Computed values

[DFT (LDA)] Sr2NiMoO6 (strontium nickel molybdate) (Fm-3m): largest on-site spin moment = 1.551 Bohr magnetons [measured: Sr2NiMoO6 (I4/m): ordered moment 1.92 μB (for Ni, 2 K, neutron powder diffraction)]
[DFT-r2SCAN] PbV2SnO7 (Ima2): largest on-site spin moment = 1.780 Bohr magnetons
[PBE+U] MnV2O6 (manganese metavanadate) (C2/c): largest on-site spin moment = 4.570 Bohr magnetons
[DFT-r2SCAN] Fe4MnO8 (C2/m): largest on-site spin moment = 4.420 Bohr magnetons